- tetragonal TiTaRu2 [#123], substitutional Nb impurity at the Ti site, 1-in-8 replacement: SevenNet-l3i5 (machine-learned potential) substitution energy 1.43 eV
- tetragonal PtCdSb3 [#107], two-dimensional (2D) nanosheet, 3-layer stack: DFT-r2SCAN (remark: doubtful) work function 4.50 eV
- Ta2NbC2Si [I4mm]: BLYP density of states within about 0.4 eV of the Fermi level 0.342 states/eV per atom
- gamma-InSe [#160]: PBE0@PBE computed band gap 1.45 eV; vs observed: band gap = 1.35 eV (layered bulk crystal, polytype not specified, optical transmission)
- Bi2Te3 [R-3m]: HSE06@PBE computed band gap 0.53 eV; vs observed: band gap = 0.14 eV (rhombohedral)
- InGa2N3 [Imm2]: DFT-PBE lattice constant a 3.319 Å, lattice constant b 10.00 Å, lattice constant c 4.727 Å, density 6.271 g/cm³, mean distance to the nearest neighbour 1.999 Å, shortest distance between two atoms 1.964 Å
- scotlandite (PbSO3): DFT-PBEsol volume 14.5 Å³/atom; vs observed: volume = 14.77 Å³/atom (diffraction)
- rhombohedral Zn3CdTeSe3 [#160]: DFT-r2SCAN mean electron mass 0.12 m_e
- W2MoSi6 [Fmmm], (100) surface, 9.1 Å film: WC work function 4.25 eV
- Sn3Si3N8 [Pm], neutral Si-on-Sn antisite (site 2 of 3), 28-atom cell, from the pure elements: DFT-PBEsol defect formation energy -3.86 eV
- hexagonal AgCu2Sn(11-20) slab [#187], 8.1 Å thick film: DFT (LDA) computed band gap 0.00 eV
- orthorhombic PbSn3O8(010) slab [#65], 6.9 Å thick film: PBEsol0 computed band gap 2.29 eV
- rhombohedral Ru5GeSi4 [#166], substitutional Al impurity at the Si site (8-fold site), x_Al = 8.33%: DFT-PBEsol lattice constant a 4.142 Å, lattice constant c 25.43 Å, mean distance from the doped site to its 8 nearest neighbours 2.562 Å, change in volume per atom 0.138 %
- alpha-Ti(0001) slab [#194], 9.3 Å thick film: DFT-PBE density of states within about 0.2 eV of the Fermi level 1.736 states/eV per atom
- monoclinic ferroelectric SnPS3, substitutional Al impurity at the Sn site (9-fold site), x_Al = 25%: DFT-HSE06 (remark: doubtful) computed widest gap near the Fermi level 1.320 eV
- orthorhombic In6P2Sb3As [#25]: DFT-r2SCAN energy of formation -0.27 eV/atom